First-principles data

crystal & space group & case & functional & result & experiment \\
\hline
rhombohedral PbHfO$_3$ & R3c, #161 & - & r2SCAN+rVV10 & shear modulus 64 GPa; modulus of elasticity 163 GPa & - \\
tetragonal Na$_6$Zn$_3$Si$_3$Se$_8$S$_4$ & I$\bar{4}$2m, #121 & - & r2SCAN+rVV10 & ΔH$_f$ -0.98 eV per atom & - \\
CaZn3Al2Ta2O12 & Pn-3 & - & r2SCAN & volume 10.2 Å³ per atom & - \\
tetragonal KLiAl$_2$Si$_2$ & P4/nmm, #129 & - & r2SCAN & shear modulus 20 GPa; modulus of elasticity 49 GPa & - \\
minrecordite (CaZn(CO$_3$)$_2$) & - & - & r2SCAN & ΔH$_f$ -2.00 eV per atom & - \\
tetragonal Li$_4$SrO & P4/nmm, #129 & (001) facet & r2SCAN & surface formation energy 0.46 J/m^2 & - \\
monoclinic Sc$_2$Sn$_3$Br$_{12}$ & P2$_1$/m, #11 & - & r2SCAN+rVV10 & magnetic moment per atom 0.00 μ_B/atom & - \\
tetragonal TlSe$_2$ & I4/mcm, #140 & - & r2SCAN+rVV10 & ΔH$_f$ -0.21 eV per atom & - \\
trirutile MgTa$_2$O$_6$ & - & - & HSE06 & calculated lowest direct bandgap 4.50 eV; density 7.82 g/cm³; ΔE vs. competing phases -37 meV per atom & band gap 4.28 eV (absorption edge in optical transmission) \\
Ac2Co & Pnma & - & r2SCAN & volume 31.5 Å³ per atom & - \\
monoclinic AsP$_3$S$_6$ & Pc, #7 & - & HSE06+D3 & volume 21.3 Å³ per atom & - \\
trigonal SbS & P$\bar{3}$m1, #164 & - & r2SCAN+D4 & shear modulus 17 GPa; modulus of elasticity 44 GPa & - \\